Calculated properties

Calculations on PbHg3STe3 [R3m, #160] with MVS yield a computed lowest direct bandgap of 0.391 eV.

Calculations on C2P2O6S2 [C2/c, #15] (6 GPa) with HSE06+D3(BJ) yield a computed lowest direct bandgap of 2.783 eV.

Calculations on ordered Ga0.5Al0.5Sb [P3m1, #156] with hybrid DFT (HSE06) yield a computed lowest direct bandgap of 0.888 eV and a harmonic mean of the directional hole effective masses of 0.154 mₑ.

Experimentally, unstrained ScVO4 (I41/amd) has an optical gap of 3.49 eV (77 K, lowest band of the luminescence excitation spectrum). Calculations on scheelite-type ScVO4 [I41/a] (+1% biaxial strain in the (001) plane) with hybrid DFT (HSE06) yield a computed lowest direct bandgap of 4.056 eV, a strain energy of 2.034 meV/atom and a mean in-plane stress (negative in compression) of 3.266 GPa.

Calculations on SrAg2SeTe [P3m1, #156] (+1.5% (10-10) biaxial strain) with r2SCAN-L yield a computed lowest direct bandgap of 0.625 eV.

With rVV10, we obtain for C10H12N2 [P2_1/c, #14] (0.5 GPa) a computed lowest direct bandgap of 3.781 eV.

Calculations on BaCu4Se3 [Cmcm] (+1.5% biaxial strain in the (100) plane) with hybrid DFT (HSE06) yield a computed lowest direct bandgap of 0.768 eV.

Calculations on In5AlP5Sb [Pmm2] with hybrid DFT (HSE06) yield a computed lowest direct bandgap of 0.971 eV.

With DFT (r2SCAN), we obtain for Li7TaO6 [R3] (+0.75% shear strain between [0001] and [11-20]) a computed lowest direct bandgap of 5.204 eV.

With DFT (r2SCAN), we obtain for MgAl2SnO6 [P-3m1] a computed lowest direct bandgap of 0.694 eV.

With DD-r2SCANH, we obtain for CS2 [P42/mnm] (at 3 GPa) a computed lowest direct bandgap of 4.277 eV.

Measurements on unstrained HfO2 (monoclinic, P21/c) find a smallest direct gap of 5.61 eV (powder, 300 K, diffuse reflectance). Calculations on HfO2 [Pa-3] (on the lattice of PtO2) with hybrid DFT (HSE06) yield a computed lowest direct bandgap of 6.540 eV and a median optical excitation energy of 11.70 eV.

Calculations on ordered In0.25Ga0.5Al0.25As [P-42m, #111] with hybrid DFT (HSE06) yield a computed lowest direct bandgap of 1.362 eV, an elastic modulus C44 of 53.21 GPa, a ν (Hill average) of 0.269, an empirically estimated Vickers hardness of 6.273 GPa, a longitudinal sound speed in the polycrystalline material of 5.122 km/s and a transverse acoustic velocity vT in polycrystalline form of 2.881 km/s.

With SCAN, we obtain for Cs2SnCl2At2 [I4/mmm, #139] (1 GPa) a computed lowest direct bandgap of 1.625 eV.

With r2SCAN+D3(BJ), we obtain for ordered Hf0.8Zr0.2S1.6Te0.4 [C2/m, #12] (0.5 GPa) (remark: doubtful: the gap is so narrow that the bands may be crossed or inverted) a computed lowest direct bandgap of 0.184 eV.

With DFT (r2SCAN), we obtain for the barium magnesium oxide BaMgO2 [P4/nmm, #129] a computed lowest direct bandgap of 3.346 eV.

With LAK, we obtain for ordered Sn0.25Si0.75O2 [Immm, #71] (-2.25% uniaxial strain parallel to [100]) a computed lowest direct bandgap of 4.994 eV.

Calculations on C4H3Cl2NS [P2_1/c, #14] (6 GPa) with RS-DDH yield a computed lowest direct bandgap of 4.692 eV.

With DFT (r2SCAN), we obtain for In2Al5As6Sb [R3m, #160] (+1.5% uniaxial strain parallel to [1-100]) (remark: doubtful: the gap is so narrow that the bands may be crossed or inverted) a computed lowest direct bandgap of 0.053 eV.

Calculations on ordered CdPb2I5.5Br0.5 [Pm, #6] with hybrid DFT (HSE06) yield a computed lowest direct bandgap of 2.700 eV.

Calculations on ordered Ga1.5Al0.5NP [Pm, #6] with r2SCAN+D3(BJ) yield a computed lowest direct bandgap of 0.636 eV.

Calculations on Sn8TeO7 [Cm, #8] with mBJ yield a computed lowest direct bandgap of 1.688 eV.

With GLLB-SC, we obtain for ordered SnZnSe0.5Te1.5 [P3m1, #156] a computed lowest direct bandgap of 1.418 eV.

With hybrid DFT (HSE06), we obtain for SnHg2Be3Se6 [C2] a computed lowest direct bandgap of 1.720 eV.